DFT results

We ran r2SCAN+rVV10 on SrBiSbO6 (P312) and found that its volume is 15 Å³ per atom.

We ran r2SCAN meta-GGA on CuMoO4 (Cmcm) and found that its volume is 13 Å³ per atom. Measurements on CuMoO4 (P-1) find a volume of 11.13 Å³/atom (diffraction).

When rhombohedral YOF is calculated with r2SCAN meta-GGA, the volume is 13 Å³ per atom. Experiment gives YOF (R-3m) a volume of 13.10 Å³/atom (diffraction).

When rhombohedral ZrTiC2 (R-3m) is calculated with DFT-LDA, the volume is 11 Å³ per atom.

When Lu2BeSiO6 (P21/c) is calculated with r2SCAN meta-GGA, the volume is 9 Å³ per atom.

When Ti5GeC2N2 (P63/mmc) is calculated with r2SCAN meta-GGA, the volume is 11 Å³ per atom.

When B27-TiB is calculated with r2SCAN meta-GGA, the volume is 11 Å³ per atom. As measured, TiB (Pnma) has a volume of 10.67 Å³/atom (diffraction).

We ran r2SCAN meta-GGA on rhombohedral Mg15Ti16RuO48 (R3) and found that its volume is 10 Å³ per atom.

When rhombohedral Ca2BiTaO6 (R3) is calculated with r2SCAN meta-GGA, the volume is 14 Å³ per atom.

When monoclinic Cs4Ga3BTe8 (Cc) is calculated with r2SCAN+rVV10, the volume is 37 Å³ per atom.

When triclinic MgV3O6 (P1) is calculated with r2SCAN+U+rVV10, the volume is 11 Å³ per atom.

When AgMo2O7 (P-421m) is calculated with r2SCAN+U, the volume is 19 Å³ per atom.

We ran r2SCAN meta-GGA on monoclinic Co4NiPt (C2) and found that its volume is 12 Å³ per atom.

We ran r2SCAN meta-GGA on tetragonal SrCa2SiO5 (I4/mcm) and found that its volume is 13 Å³ per atom.

We ran PBE0 on triclinic Ba23Sr6NiO30 (P1) and found that its volume is 20 Å³ per atom.

When tetragonal CuMg7Zn8Be15AlTe32 (P-42m) is calculated with r2SCAN meta-GGA, the volume is 27 Å³ per atom.